Formula & Space group & Case & Functional & Remark & Result & experimental value \\
\hline
WN (tungsten mononitride) & P6$_{3}$mc & - & SCAN & - & volume 12 Å³/atom & WN (P-6m2): volume 10.23 Å³/atom (diffraction) \\
PdAgCuIn & P3m1 & - & DFT (PBE) & doubtful: it includes the strain energy of another functional's geometry & formation energy 0.0 eV/atom & - \\
In$_{2}$AlP$_{3}$ & P3m1 & - & DFT (LDA) & - & computed band gap 0.8 eV & - \\
VTiSi & F$\bar{4}$3m & - & DFT (r2SCAN) & - & density of states within about 0.2 eV of the Fermi level 0.854 states/eV per atom; mean Fermi velocity 3.165 10⁵ m/s; spin polarisation near the Fermi level 5.29 %; largest spin moment on one atom 2.534 μB & - \\
ferroelectric orthorhombic hafnium(IV) oxide & - & -1.2% (001) biaxial strain & DFT (PBE) & - & longest distance from Hf to its first shell of neighbours 2.238 Å; strain normal to the (001) plane 0.719 % & - \\
InGa$_{2}$SbN$_{4}$ & P$\bar{4}$2m & - & rVV10 & - & density of states within about 0.2 eV of the Fermi level 0.165 states/eV per atom & - \\
NiPd & R$\bar{3}$m & - & DFT (PBE) & - & density of states within about 0.2 eV of the Fermi level 1.629 states/eV per atom; mean Fermi velocity 2.816 10⁵ m/s; spin polarisation near the Fermi level -77.61 %; largest spin moment on one atom 0.803 μB; Drude plasma energy (mean over directions) 6.450 eV; Drude plasma energy (in the basal plane) 6.416 eV & - \\
NbWAsP3 & Cm & +2.4% biaxial strain in the (001) plane & rev-vdW-DF2 & - & volume 17 Å³/atom & - \\
AlB5N3As3 & C2 & - & GFN1-xTB (tight binding) & without LO-TO splitting & highest zone-center phonon frequency 1288 cm-1 & - \\
SrAu$_{2}$ & P6/mmm & (0001) in-plane biaxial strain of -1.5%, no out-of-plane cell relaxation & PBE+D3(BJ) & without LO-TO splitting & highest zone-center phonon frequency 142 cm-1 & - \\
Li3Ti2VO6 & C2/m & - & DFT (r2SCAN) & - & largest spin moment on one atom 2.260 μB & - \\
NbReS$_{2}$Se$_{2}$ & R3m & - & PBE+D3(BJ) & - & lattice constant a 3.314 Å; lattice constant c 35.12 Å; density 7.474 g/cm³; mean distance to the nearest neighbour 2.467 Å; shortest distance from Se to its first shell of neighbours 2.532 Å; longest distance from Se to its first shell of neighbours 2.580 Å & - \\
Pt$_{2}$Ge & P6$_{3}$/mmc & under 6 GPa pressure & DFT (PBE) & - & density of states within about 0.2 eV of the Fermi level 0.591 states/eV per atom & - \\
Ge4STeSe2 & Pm & -0.5% biaxial strain in the (001) plane & rVV10 & - & energy relative to the unstrained cell 0.361 meV/atom; mean in-plane stress, positive in tension -0.434 GPa & - \\
CoTe$_{2}$ (cobalt ditelluride) & Pa$\bar{3}$ & - & LAK & doubtful: it includes the strain energy of another functional's geometry & formation energy 0.1 eV/atom & CoTe2 (Pnnm): formation enthalpy -19.5 kcal/mol (measured at 603-723 K, corrected to 298 K with estimated heat capacity change, emf cell) \\
YLuO3 & R3c & -1.5% uniaxial strain along [11-20] & PBE0 & - & computed band gap 6.8 eV & - \\